Calculated properties

crystal	space group	case	method	remark	result	experiment
rock-salt BaTe	-	+2% biaxial strain parallel to (110)	DFT-PBEsol	-	theoretical bandgap energy 1.40 eV	-
hexagonal diamond Si	P63/mmc	+1.5% uniaxial strain along [11-20]	MACE-MPA-0 (machine-learned potential)	-	mean atomic volume 20.7 Å3/atom	unstrained Si (Fd-3m): volume 20.02 Å³/atom (300 K, diffraction)
wurtzite CdSe	-	-	PBE+D3(BJ)	-	direction-averaged hole mass m_h (harmonic mean) 0.190 m0	hole mass 0.6 m_e
Al	Fm-3m	-0.8% biaxial strain in the (111) plane	EAM (force field)	-	mean atomic volume 16.5 Å3/atom	unstrained Al (Fm-3m): volume 16.41 Å³/atom (diffraction)
zincite (ZnO)	-	-	PET-OMAD-S (machine-learned potential)	-	C44 33.56 GPa; ν_VRH 0.377; polycrystalline P-wave velocity 5.820 km/s; speed of sound (shear waves, polycrystal) 2.591 km/s; Debye temperature from elastic constants 382.2 K	C44 42.47 GPa, Poisson's ratio 0.353 (wurtzite, single crystal, 298 K, Hill average from single-crystal constants, ultrasonic pulse), longitudinal speed of sound 6.4 km/s (zincite), transverse speed of sound 2945 m/s (single crystal, thickness shear mode), Debye temperature 416 K (wurtzite, extrapolated to 0 K)
δ-AuSn	P63/mmc	at 6 GPa	DFT-r2SCAN	-	ρ_ab (phonon-limited, 300 K) 9.943 μΩ·cm; e-ph resistivity at 300 K (I ∥ c) 13.12 μΩ·cm; λ_e-ph 0.499; electron MFP at 300 K 10.51 nm	AuSn (P63/mmc) at ambient pressure: resistivity 8 μΩ cm (298 K)
Al₂PAs	P3m1	(112̄0) biaxial strain, ε_∥ = +2.4%, ε_⊥ = 0	DFT-PBEsol	-	average nearest-neighbour interatomic distance 2.433 Å; shortest P–X distance (X in the first shell) 2.423 Å; longest center-to-vertex distance in the P coordination polyhedron 2.440 Å	-
HfV₃N₄	P4/mmm	-	SevenNet-0 (machine-learned potential)	without LO-TO splitting	highest Γ-point phonon frequency 611 1/cm	-